We ran HSE on monoclinic K2 Se3 Te1 [P21/c] and found that its calculated band gap is 2.62 eV.

We ran HSE on monoclinic C1 In3 N3 Si1 [Pm] and found that its calculated band gap is 1.88 eV.

We ran r²SCAN on tetragonal Au2 Ba4 Ca1 O8 [I4/mmm] and found that its calculated band gap is 1.37 eV.

When tetragonal Ba1 Cl2 F2 Sn1 [P4mm] is calculated with HSE, the calculated band gap is 3.97 eV.

We ran HSE06+D3 on monoclinic In7 S48 Sb25 [Cm] (non-spin-polarized) and found that its calculated band gap is 1.76 eV.

In the lab, CsMgCl3 (P63/mmc) shows a band gap of 8.5 eV. When CsMgCl3 [P63/mmc] is calculated with HSE, the calculated band gap is 6.80 eV.

Experiment gives GeTe (R3m) an optical gap of 0.5 eV. When alpha-GeTe [R3m] is calculated with HSEsol, the calculated band gap is 0.64 eV.

When trigonal K1 Li1 Mg1 Te2 [P3m1] is calculated with HSE, the calculated band gap is 2.63 eV.

We ran HSE on Chevrel phase CdMo6Se8 and found that its calculated band gap is 0.00 eV.

We ran r²SCAN on hexagonal La2 O9 Si3 [P63/m] and found that its calculated band gap is 4.89 eV.

We ran HSE on orthorhombic Ag2 Ba1 Si1 Te4 [I222] and found that its calculated band gap is 0.39 eV.

When MnSb7As24Te48 [Cm] is calculated with HSE, the calculated band gap is 0.00 eV.